DFT results

LiCuAg2ZrSe4 [P-42m, no. 111] by TM → calculated energy band gap 1.40 eV
IrRhZnAl [P-43m, no. 215] by DFT (LDA) → calculated energy band gap 0.00 eV
MgAg2SiS4 [Fmm2, no. 42] by HLE17 → calculated energy band gap 2.58 eV
CaRuP, (100) thin film, around 12 Å in thickness, indices relative to the ordered structure's axes, outermost Ca exchanged for Sr by hybrid DFT (HSE06) → calculated energy band gap 0.00 eV
Ca5As4P4 (010) surface [C2/m, no. 12], 12.1 Å slab by DFT-PBEsol → calculated energy band gap 1.12 eV
MoRuIr6Co4 [P-1, no. 2] by DFT (r2SCAN) → calculated energy band gap 0.00 eV
Cd2SiO4 (001) surface [Fddd, no. 70], 5.9 Å slab by DFT-PBEsol → calculated energy band gap 1.43 eV
Ca4PdIn (010) surface [C2/c, no. 15], 13.8 Å slab by DFT-PBEsol → calculated energy band gap 0.00 eV
Ta5Ru6Pt [Immm], (001) surface, 12.7 Å film by r²SCAN+SOC → calculated energy band gap 0.00 eV
Ni2Al3 [I4/mmm] by HISS → calculated energy band gap 0.00 eV
IrRh4 [I4/m], (110) surface, 8.5 Å film by DFT-PBEsol → calculated energy band gap 0.00 eV
CaScMg4Cu4 [P-1, no. 2] by DFT-PBEsol → calculated energy band gap 0.00 eV
Y2Sc3 (110) surface [I4/mmm, no. 139], 7.1 Å slab by hybrid DFT (HSE06) → calculated energy band gap 0.00 eV
WAg [Cmme, no. 67] by hybrid DFT (HSE06) → calculated energy band gap 0.00 eV
Ti4TaCo3 [P4/mmm, no. 123] by DFT-PBEsol → calculated energy band gap 0.00 eV
CaAg2TeSe4 [Imma], (110) surface, 8.5 Å film by DFT-PBEsol → calculated energy band gap 0.00 eV
Sb2SSe2 [R3m, no. 160] by HSE06+D3 → calculated energy band gap 0.80 eV [lab value: Sb2SSe2 (alloy, Pnma): band gap 1.25 eV (nanostructure, optical absorption)]
BaNi2Si (100) surface [Pmmn, no. 59], 10.0 Å slab by DFT (LDA) → calculated energy band gap 0.00 eV
Cs2Rb2OBr2 [I4/mmm, no. 139] by vdW-DF-C09 → calculated energy band gap 0.90 eV
YHfTiRh3 [I4/mmm, no. 139] by DFT-PBEsol → calculated energy band gap 0.00 eV
W2Fe3P (10-10) surface [P63/mmc, no. 194], 12.3 Å slab by hybrid DFT (HSE06) → calculated energy band gap 0.00 eV
TiW2NbO8 [Cmmm, no. 65] by HISS+SOC → calculated energy band gap 0.00 eV
CuAlSe2 (101) surface [P42/m, no. 84], 8.3 Å slab by HSE12 → calculated energy band gap 3.43 eV [lab value: bulk CuAlSe2 (I-42d): band gap 2.65 eV]
ordered Mg2Si0.25Sn0.75 [Pm-3m, no. 221] by hybrid DFT (HSE06) → calculated energy band gap 0.33 eV